Computed values

HfMoN2 (space group P3m1) by MACE-MPA-0 (machine-learned potential) → Voigt–Reuss–Hill shear modulus 146.6 GPa, Young's modulus (Voigt–Reuss–Hill average) 381.0 GPa, second-order elastic constant C11 501.3 GPa, second-order elastic constant C12 202.4 GPa, second-order elastic constant C13 207.6 GPa, second-order elastic constant C33 632.9 GPa
Ge2SSe (space group Pmn21) by HSE06 → calculated minimum direct energy gap 1.683 eV; vs measured: Ge2SSe (alloy, Pnma): smallest direct gap 1.38 eV (polarised absorption and photoreflectance)
MnP-type iron arsenide (space group Pnma), +1.2% (010) biaxial strain by r2SCAN → net magnetic moment μ 0.00 μB per atom
GeSc2Se4, atomically thin sheet by vdW-DF-C09 (remark: doubtful: the gap is so narrow that the bands may be crossed or inverted) → calculated electronic band gap 0.14 eV
ordered In0.5Ga0.5Se (space group P4/mmm) by SCAN → mean atomic volume 22.9 Å^3/atom
Ti3SiO8 (space group C2/m), in the Ge3SiO8 lattice by PBE → average electron effective mass 0.83 m₀
V2CN (space group P4/mmm) by PET-OMat-S (machine-learned potential) (remark: without LO-TO splitting) → highest Γ-point phonon frequency 631 cm⁻¹
Pt3NiAl4 (space group R3) by PBEsol → mean atomic volume 13.9 Å^3/atom
ordered NbAs0.5P0.5 (space group Imm2), uniaxial strain ∥ [010]: -1.5% by optB88-vdW → mean atomic volume 17.1 Å^3/atom
Pb2ZrNbO6 (space group Pmm2) by SevenNet-0 (machine-learned potential) → formation energy -2.19 eV per atom
TaNb6C7 (space group R-3m) by PET-MAD-S 1.6 (machine-learned potential) → formation energy -0.70 eV per atom
VB2 (vanadium diboride) (space group P6/mmm), in the TaB2 lattice by PBEsol → second-order elastic constant C13 35.41 GPa, second-order elastic constant C33 239.1 GPa, second-order elastic constant C44 116.4 GPa, ν_H 0.118, polycrystalline longitudinal elastic wave velocity v_l 8.838 km s⁻¹, polycrystalline transverse sound velocity 5.817 km s⁻¹
GeSn2N4 (space group R3m) by PBEsol (remark: doubtful: the gap is so narrow that the bands may be inverted) → m_h* (harmonic average over directions) 0.740 m₀
hexagonal Ni2In (space group P6_3/mmc) by PBE → a-axis lattice constant 4.319 Å, lattice constant c 5.257 Å, mass density 9.082 g/cm³, mean nearest-neighbour distance 2.538 Å; vs measured: a = 4.179, c = 5.131 Å (ε, NiAs (B8) type, 33.3 at.% In)
SrCu2O3 (space group Cmmm), -2.4% biaxial strain in the (010) plane by PBEsol → mean atomic volume 12.7 Å^3/atom
Cd2ZnSe3 (space group P3m1) by PBEsol → second-order elastic constant C33 95.97 GPa, second-order elastic constant C44 15.79 GPa, ν_H 0.352, polycrystalline longitudinal elastic wave velocity v_l 3.779 km s⁻¹, polycrystalline transverse sound velocity 1.805 km s⁻¹, Debye temperature from elastic constants 203.4 K
ScTaInC (space group P-6m2), P-6m2 site ordering, fraction of unlike pairs = 0% by RPBE → electronic density of states near the Fermi level (within about 0.4 eV) 0.437 states/eV per atom
RuCo2NiSi4 (space group R-3m), uniaxial strain ∥ [11-20]: -2.4% by PBEsol → electronic density of states near the Fermi level (within about 0.2 eV) 0.389 states/eV per atom
hexagonal Laves phase Be2Fe by SCAN → electronic density of states near the Fermi level (within about 0.4 eV) 0.267 states/eV per atom, spin polarisation of the electronic states near the Fermi level -3.73 %, largest atomic spin magnetic moment 2.315 μ_B
ZrOs2 (space group P6_3/mmc), under 1.5 GPa pressure by PBE → electronic density of states near the Fermi level (within about 0.4 eV) 0.914 states/eV per atom
cubic aluminum arsenide, uniaxial strain ∥ [001]: -2.4% by PBE+D3(BJ) → m_h* (harmonic average over directions) 0.259 m₀, E_strained − E_unstrained 2.962 meV/atom, uniaxial tensile stress (negative in compression) -1.675 GPa
WO3 (tungsten trioxide) (space group Cmcm), uniaxial strain ∥ [001]: +1.2% by PBE → E_strained − E_unstrained 2.166 meV/atom, uniaxial tensile stress (negative in compression) 4.215 GPa
Pb2ZnI6 (space group P3m1) by PBE+D3(BJ) → mass density 6.092 g/cm³, mean nearest-neighbour distance 3.113 Å, a-axis lattice constant 4.310 Å, ⟨d_NN⟩ (Zn site, 6-fold coordination) 2.925 Å
Ni2AuSn (space group Cmcm), +2.4% biaxial strain in the (001) plane by PBEsol → mean atomic volume 14.6 Å^3/atom
Sr2Ag5Cd5 (space group P-6m2) by SevenNet-l3i5 (machine-learned potential) → Voigt–Reuss–Hill shear modulus 14.34 GPa, Young's modulus (Voigt–Reuss–Hill average) 39.32 GPa, second-order elastic constant C11 66.38 GPa, second-order elastic constant C12 39.14 GPa, second-order elastic constant C13 40.68 GPa, second-order elastic constant C33 84.94 GPa
MnNi4Co5 (space group P3m1) by PET-OMat-S (machine-learned potential) → mean atomic volume 10.8 Å^3/atom
HfS2 (hafnium disulfide), atomically thin sheet, +2.25% in-plane biaxial strain by PBEsol → ionization potential 6.48 eV
Li3ScF2Cl4 (space group I4/mmm) by r2SCAN → formation energy -2.58 eV per atom
La2RuAlO6 (space group Fm-3m) by PW91 → electronic density of states near the Fermi level (within about 0.2 eV) 0.367 states/eV per atom, spin polarisation of the electronic states near the Fermi level -54.16 %, largest atomic spin magnetic moment 0.580 μ_B
YScInN3 (space group P3m1), +0.8% (10-10) biaxial strain by PBEsol → calculated minimum direct energy gap 1.922 eV
InCrO3 (space group R3c), +2% biaxial strain in the (11-20) plane by HSE06 → calculated electronic band gap 3.40 eV
CuAlSiSe4 (space group I-4), +1.5% biaxial strain in the (001) plane by LDA → E_strained − E_unstrained 2.286 meV/atom, average of the two in-plane principal stresses (tension taken as positive) 1.072 GPa